tetragonal BaC2 [I4/mmm] by RPBE -> calculated smallest direct gap 2.51 eV
tetragonal Na3PS4 by r²SCAN -> highest zone-center phonon frequency with LO-TO splitting 562 1/cm
perovskite KZnF3 [Pm-3m] by SCAN -> B0 89 GPa; vs expt.: bulk modulus = 77.6 GPa (from measured elastic constants)
orthorhombic Cs2Sb [Pnma] by PBEsol (remark: it relaxed far from the starting structure) -> a-axis length 16.222 Å, cell parameter along the b axis 6.437 Å, lattice constant c 10.790 Å; vs expt.: a = 15.985, b = 6.319, c = 10.995 Å (diffraction, on the paper's own axes)
Zr2InC MAX phase by r²SCAN0 -> B0 135 GPa; vs expt.: bulk modulus = 127 GPa (MAX phase)
zinc-blende GaN by PBE0 -> atomic volume 11.4 Å^3/atom; vs expt.: GaN (P63mc): volume = 11.52 Å³/atom (diffraction)
orthorhombic BiPS4 [Ibca] by r²SCANh -> atomic volume 24.8 Å^3/atom; vs expt.: volume = 24.13 Å³/atom (diffraction)
orthorhombic ZrGeTe4 [Cmc2_1] by MS2 -> formation energy -0.56 eV/atom
sulvanite-type Cu3NbSe4 by SCAN -> a-axis length 5.632 Å; vs expt.: a = 5.638 Å (X-ray diffraction)
Ba5Nb4O15 [P-3m1] by r²SCAN0 -> atomic volume 14.2 Å^3/atom; vs expt.: volume = 14.28 Å³/atom (298 K, diffraction)
MnGa4 [Im-3m] by MS2 (remark: in its own antiferromagnetic order) -> net magnetization 0.00 Bohr magnetons per atom
omeiite (OsAs2) by r²SCANh -> a-axis length 5.403 Å, cell parameter along the b axis 6.191 Å, lattice constant c 3.026 Å; vs expt.: a = 5.406, b = 6.175, c = 2.994 Å (298 K, diffraction, on the paper's own axes)
orthorhombic SrB4O7 [Pmn2_1], on the r2SCAN structure by RPA -> cohesive energy (Ec) 6.30 eV/atom
inverse spinel MgIn2S4 [Imma] by r²SCAN+rVV10 -> isotropic shear modulus 28.8 GPa, E_iso 76.8 GPa, aggregate Poisson's ratio 0.334
orthorhombic FeOCl [Pmmn] by RPBE (remark: it relaxed far from the starting structure; in its own antiferromagnetic order) -> net magnetization 0.00 Bohr magnetons per atom
K3Cr2P3S12 [P21/c] by B3LYP (remark: it relaxed far from the starting structure) -> formation energy -0.90 eV/atom